Computed values

1. orthorhombic In3Pd5 (space group Pbam, orthorhombic), +1% equibiaxial strain in (010): PBE volume 17 Å³ per atom [experiment: unstrained In3Pd5 (Pbam): volume = 16.35 Å³/atom (diffraction)]
2. Te-I, -2% equibiaxial strain in (0001): PBE+D4 volume 32 Å³ per atom [experiment: unstrained Te (P3121): volume = 34.00 Å³/atom (diffraction)]
3. Pt4Pd (space group R-3m), +1.6% biaxial strain in the (0001) plane: PBE theoretical band gap 0.0 eV
4. B6AsSb5 (space group P3m1): LDA shear modulus (Hill average) 92.36 GPa, Young's modulus (Hill average) 218.5 GPa, elastic constant C11 247.2 GPa, elastic constant C12 53.80 GPa, elastic constant C13 41.02 GPa
5. orthorhombic ordered Zr0.375Ti0.625Si (space group Pmm2, orthorhombic), under 6 GPa pressure: LDA density of states within about 0.4 eV of the Fermi level 0.578 states/eV per atom
6. hexagonal HfB2, under 4 GPa pressure: PBEsol resistivity times mean free path, ρλ (along c) 22.86 10⁻¹⁶ Ω m²
7. B2 AuLi, +1% equibiaxial strain in (111): r2SCAN density 11.44 g/cm³, strain normal to the (111) plane -0.568 %
8. CdCl2, freestanding sheet, -0.8% in-plane biaxial strain: HSE06 electron affinity 3.5 eV
9. tetragonal GaAgO2 (space group P4/mmm, tetragonal): PBE+D3(BJ) elastic constant C33 104.6 GPa, elastic constant C44 1.88 GPa, Poisson's ratio (Hill average) 0.400
10. tetragonal Al5Sn2 (space group I4/mmm, tetragonal): SevenNet-l3i5 (machine-learned potential) volume 20 Å³ per atom
11. rock-salt ZrN: PBE+rVV10L density of states within about 0.2 eV of the Fermi level 0.335 states/eV per atom, mean Fermi velocity 10.14 10⁵ m/s
12. cubic GeTe (space group Fm-3m, cubic), constrained to the MnTe lattice: PBEsol Poisson's ratio (Hill average) 0.297 [experiment: unstrained GeTe (R3m): Poisson's ratio = 0.27 (resonant ultrasound spectroscopy at room temperature)]
13. tetragonal CuCoTi2 (space group P4/mmm, tetragonal): MACE-MPA-0 (machine-learned potential) volume 14 Å³ per atom
14. rhombohedral ordered Sc0.5Ga0.5N (space group R-3m, rhombohedral), constrained to the ScAlN2 lattice: PBE mean distance to the nearest neighbour 2.141 Å, mean distance from the Ga site to its 6 nearest neighbours 2.124 Å
15. rhombohedral ordered Al0.6In0.4N (space group R-3m, rhombohedral), constrained to the Sc3In2N5 lattice: PBE mean distance to the nearest neighbour 2.254 Å, mean distance from the Al site to its 6 nearest neighbours 2.220 Å
16. trigonal Be3Cd3SSe5 (space group P3m1, trigonal), -1.5% equibiaxial strain in (0001): PBE lattice constant a 3.890 Å, lattice constant c 20.23 Å, density 4.956 g/cm³, mean distance to the nearest neighbour 2.337 Å, shortest distance from Se to its first shell of neighbours 2.208 Å, longest distance from Se to its first shell of neighbours 2.636 Å
17. monoclinic NiPbCl4 (space group C2/m, monoclinic): rev-vdW-DF2 lowest optical phonon at the zone centre (negative if imaginary) 55.42 cm⁻¹
18. GeSi3O8 (space group Cmmm), +3% biaxial strain in the (001) plane, other dimensions held: PBEsol hole mass (harmonic mean over directions) 1.354 m_e, mean in-plane stress, positive in tension 13.64 GPa
19. tetragonal Pb3STe2 (space group I4/mmm, tetragonal), -0.8% equibiaxial strain in (001): PBE mean electron mass 0.17 electron masses
20. PdPtSi2 (space group P21/m), on the lattice of PdNiSi2: PBE mean distance to the nearest neighbour 2.394 Å, mean distance from the Pt site to its 6 nearest neighbours 2.454 Å
21. Mn2AuPdNi4 (space group Pmmm): PBEsol volume 12 Å³ per atom
22. tetragonal SnZrBa2O6 (space group P4/mmm, tetragonal): SevenNet-l3i5 (machine-learned potential) volume 15 Å³ per atom
23. 2H-InCuO2 (space group P6_3/mmc, hexagonal): PBE+D3(BJ) volume 14 Å³ per atom [experiment: InCuO2 (R-3m): volume = 13.60 Å³/atom (diffraction)]
24. CuPt-ordered InP0.5As0.5, [0001] axis strained uniaxially by -1%: PBE+D3(BJ) lowest optical phonon at the zone centre (negative if imaginary) 42.00 cm⁻¹
25. trigonal ordered Cd0.25Hg0.25Zn0.5Se (space group P3m1, trigonal), +2% equibiaxial strain in (0001): PBEsol energy relative to the unstrained cell 5.393 meV/atom, mean in-plane stress, positive in tension 1.771 GPa
26. ordered AlSe0.5S0.5, freestanding sheet: HSE06@PBE theoretical smallest direct gap 3.452 eV
27. anti-K2NiF4-type Ca4As2O: HSE06@PBE theoretical band gap 2.1 eV
28. rhombohedral ordered GeTe0.5Se0.5 (space group R3m, rhombohedral), -1% equibiaxial strain in (0001): PBE energy relative to the unstrained cell 1.541 meV/atom, mean in-plane stress, positive in tension -0.950 GPa
29. cubic FeSi (space group Fm-3m, cubic): PBE (remark: not the ground state; doubtful: it includes the strain energy of another functional's geometry) energy relative to the P213 structure 778.6 meV/atom
30. cubic ScNa3I6 (space group Fm-3m, cubic): PBE energy of formation -1.2 eV per atom
31. ZrNbSe4 (space group P-3m1): PBE+D3(BJ) energy of formation -1.1 eV per atom
32. Zr2Si3C3Sn2 (space group P3m1), at 4 GPa: r2SCAN density of states within about 0.2 eV of the Fermi level 0.484 states/eV per atom